With HISS, we obtain for chalcopyrite cadmium germanium diphosphide (space group I-42d) a cell volume per atom of 22.1 Å³ per atom. As measured, CdGeP2 (I-42d) has a volume of 22.15 Å³/atom (diffraction).